[r²SCAN] rhombohedral HfTa3Ti6Ir2 [R3m]: formation energy = -0.42 eV/atom
[HSE06+D3(BJ)] orthorhombic CuGeO3 [Pmma], +0.5% biaxial strain in the (001) plane (remark: not the ground state): magnetic moment = 0.20 μB/atom
[GGA-PBEsol] trigonal TaHf4VC3 [P3m1]: magnetic moment = 0.02 μB/atom
[GGA-PBEsol] trigonal PbGe2SSe2 [P-3m1] (remark: without LO-TO splitting): highest zone-center phonon = 211 cm-1
[r²SCAN] SnHfSi2O7 [C2] (remark: doubtful): hole mass (harmonic mean over directions) = 1.939 m_e
[r²SCAN] hexagonal MgZnO2 [P-6m2], +2.4% uniaxial strain along [1-100], other dimensions held: mean distance to the nearest neighbour = 2.028 Å, shortest distance from Mg to its first shell of neighbours = 2.027 Å, longest distance from Mg to its first shell of neighbours = 2.138 Å
[HSE] Y2ZnGa [Amm2]: density of states within about 0.2 eV of the Fermi level = 0.581 states/eV per atom, mean Fermi velocity = 3.768 10⁵ m/s
[HSE06+BSE] ilmenite-type ZnSnO3 [R-3], +3.6% uniaxial strain along [0001]: refractive index at 589 nm with excitons = 2.081
[SCAN+rVV10] ramsdellite titania [Pnma], at 20 GPa: volume = 8.7 Å³/atom [experiment: TiO2 (Pnma) at ambient pressure: volume 11.43 Å³/atom (diffraction)]
[vdW-DF-cx] Au2Hg2Sc2TeS5 [P1]: hole mass (harmonic mean over directions) = 1.418 m_e
[r²SCAN] tetragonal BaZrN2 [P4/nmm], at 8 GPa: theoretical smallest direct gap = 1.376 eV [experiment: BaZrN2 (P4/nmm) at ambient pressure: smallest direct gap 1.99 eV (298 K, diffuse reflectance)]
[TM] trigonal PtSi4C4Sn [P3m1]: density of states within about 0.2 eV of the Fermi level = 0.167 states/eV per atom
[GGA-PBEsol] cubic MgYCu2 [Fm-3m]: density of states within about 0.2 eV of the Fermi level = 0.793 states/eV per atom, mean Fermi velocity = 4.482 10⁵ m/s, shear modulus (Hill average) = 24.94 GPa, Young's modulus (Hill average) = 67.61 GPa, elastic constant C11 = 110.4 GPa, elastic constant C12 = 61.50 GPa
[r²SCAN] orthorhombic SrPbBrCl3 [Pmm2]: electron effective mass = 0.44 m_e
[r²SCAN] tetragonal KCu4S3 [P4/mmm] (remark: doubtful: the average over energy may be far from the value at the Fermi level itself, and can even change the other way): density of states within about 0.2 eV of the Fermi level = 0.488 states/eV per atom
[HSE] rhombohedral YCoH6 [R-3m]: electron effective mass = 0.62 m_e